Calculated properties

According to r²SCAN, Mg₂SSe (I4̄2d, No. 122) (-2% (001) biaxial strain) has a unit-cell parameter a of 5.682 Å, a c lattice constant of 11.88 Å, a calculated density of 2.765 g/cc, a nearest-neighbor distance averaged over all atoms of 2.473 Å, a smallest first-neighbour distance of magnesium of 2.447 Å and a largest Mg–ligand distance in the first coordination shell of 2.551 Å.
According to r²SCAN, β-RbSiH₃ has a formation energy of -0.2 eV atom⁻¹.
At the r²SCAN level, NbSi₄GeC₄ (Cm, No. 8) shows a calculated band gap of 0.0 eV.
At the RPA@r²SCAN level, VSn (I4/mmm) shows a formation energy of -0.1 eV atom⁻¹.
According to r²SCAN+rVV10, WMn₂ (Fd3̄m, No. 227) has a V/N of 12 Å^3/atom.
At the HISS+SOC level, GeSb2Se4 (R-3m) (at 0.5 GPa) shows a calculated band gap of 0.4 eV.
According to HSE, HgZn₃Te₄ (R3m, No. 160) has a calculated band gap of 1.2 eV.
According to rSCAN, Zr₂N₂O (I4/mmm, No. 139) (remark: doubtful) has an electron band mass of 0.37 m₀.
At the SCAN+rVV10 level, cubic perovskite BaFeO₃ shows a V/N of 12 Å^3/atom. In experiments on BaFeO3 (R3m), the volume is 13.08 Å³/atom (293 K, diffraction).
According to GGA-PBEsol, Ca₂AuAl₇ (P4̄m2, No. 115) has a V/N of 20 Å^3/atom.
According to HSE, Sr2CdSb2 (Cmc21) has a V/N of 34 Å^3/atom.
According to r²SCAN, Ba₂CoGa (R3m, No. 160) (keeping the Ba₂PtGa lattice) has a density of states N(E) averaged over approximately EF ± 0.2 eV of 1.148 states/eV per atom.
At the GGA-PBEsol level, Au₂In₂BiSb (P4̄m2, No. 115) (+3% (001) biaxial strain) shows a wavenumber of the lowest-lying optical phonon at the Brillouin zone centre (negative if imaginary) of 40.24 cm⁻¹.
According to WC, MgHf2Zn (P4mm) has a density of states N(E) averaged over approximately EF ± 0.2 eV of 0.769 states/eV per atom and a Fermi-surface average of vF of 3.467 10⁵ m/s.
At the GGA-PBEsol level, ScTi₅ (P6̄2m, No. 189) shows a resistivity ρ at 300 K of 65 micro-ohm cm.
At the BEEF-vdW level, Fr₃ScF₆ (I4/m, No. 87) shows a calculated lowest direct bandgap of 5.861 eV.
At the SevenNet-l3i5 (machine-learned potential) level, Ba₂Sc₂O₅ (C2/m, No. 12) shows a V/N of 17 Å^3/atom.
At the vdW-DF2 level, YCuAg (C2/m, No. 12) shows a formation energy of -0.4 eV atom⁻¹.
At the DFT-LDA level, La₂Ge₂Se (R3̄m, No. 166) (remark: without LO-TO splitting) shows a top zone-centre optical mode of 198 cm⁻¹.
At the PET-OMAD-S (machine-learned potential) level, wulfenite (PbMoO4) (I41/a) shows a V/N of 15 Å^3/atom. When it is measured, the volume is 14.88 Å³/atom (diffraction).
At the HSE level, Ga2GeTe (I-42d) shows a formation energy of -0.3 eV atom⁻¹.
According to N12-SX, La₂InAl (Fm3̄m, No. 225) has a density of states N(E) averaged over approximately EF ± 0.2 eV of 0.283 states/eV per atom and a Fermi-surface average of vF of 5.542 10⁵ m/s.
At the PET-OMat-S (machine-learned potential) level, L10 AuCu (P4/mmm, No. 123) (uniaxially strained by -0.8% along [001]) shows a total energy per atom referenced to zero strain of 0.055 meV per atom and an applied uniaxial stress (σ > 0 for tension) of -0.151 GPa.
At the GGA-PBEsol level, MgHgZn2S4 (R3m) (-1.2% biaxial strain in the (0001) plane) shows a wavenumber of the lowest-lying optical phonon at the Brillouin zone centre (negative if imaginary) of 30.24 cm⁻¹.
According to GGA-PBEsol, Ti₂Pt₂InSb (I4̄2d, No. 122) (remark: doubtful) has a static εr of 27.
According to r²SCAN+D3(BJ)-ATM, Ag₂ZnSiTe₄ (I4̄2m, No. 121) has a V/N of 30 Å^3/atom.
At the HSE level, ZnSiN2 (I-42d) (+2% biaxial strain in the (110) plane) shows a calculated lowest direct bandgap of 4.699 eV, a total energy per atom referenced to zero strain of 11.27 meV per atom and a mean in-plane stress σ∥ (positive = tensile) of 8.614 GPa.
According to HSE, AlVO₄ (Fd3̄m, No. 227) has a calculated band gap of 4.5 eV.
At the rMS-RPBEl level, BaCu₂P₄ (I4/mmm, No. 139) shows a V/N of 19 Å^3/atom.
According to DFT-LDA, Rb₂LiTlI₄ (P2/m, No. 10) has an electron band mass of 0.45 m₀.
According to EAM (force field), TaMo₅ (P2/m, No. 10) (uniaxially strained by -2% along [100]) has a total energy per atom referenced to zero strain of 5.910 meV per atom and an applied uniaxial stress (σ > 0 for tension) of -5.903 GPa.
At the GGA-PBEsol level, Bi₂Si₂O₇ (C2/m, No. 12) (at a pressure of 3 GPa) shows a calculated band gap of 2.3 eV.